compound, space group, case, lab value, functional, result
tetragonal zirconia, -, -, "static permittivity 26 (tetragonal, ceramic, 298 K, at 100 kHz)", PBE0, static k value 51
FeSiB, C2/m, -, -, r2SCAN, "proportion of the positive part of the thermal expansion coefficient α at 300 K cancelled by phonons with Grüneisen parameter γ < 0, from the r2SCAN functional 0.00 %; fully quasi-harmonic mean linear thermal expansivity at T = 300 K computed with r2SCAN 6.7 10⁻⁶/K; Eα² at 300 K (Young's modulus E, mean linear CTE α from r2SCAN) 16.0 J/(m³ K²)"
Ag3GeO4, P-1, -, -, r2SCAN, E_f -0.7 eV/atom
orthorhombic Th5Cu6, "Cmmm, #65", -, -, r2SCAN, volume 22 Å³/atom
monoclinic Ca2Ge3O8, "C2/m, #12", temperature: 300, -, r2SCAN, "lattice thermal conductivity along the most conductive direction at 300 K (BTE, r2SCAN) 9.98 W/(m·K); mean κ_lat at 300 K with no phonon–isotope scattering (r2SCAN phonon BTE) 7.58 W/(m·K); four-phonon scattering fraction for heat-carrying modes at 300 K from the Boltzmann transport equation with r2SCAN 7.0 %; phonon mean free path at which the normalized cumulative κL reaches 0.5 (BTE with r2SCAN, T = 300 K) 42.7 nm; κL along a at 300 K (BTE, r2SCAN) 7.25 W/(m·K); κL along b at 300 K (r2SCAN, phonon BTE) 6.06 W/(m·K)"
V2B, I4/m, (110) surface, -, r2SCAN, E_surf 3.7 J m⁻²
Cu4CdZnSn2S8, P-42m, -, -, HSE06, computed band gap 1.1 eV
orthoferrite TmFeO3, -, -, volume 11.10 Å³/atom (diffraction), r2SCAN+U+rVV10, volume 11 Å³/atom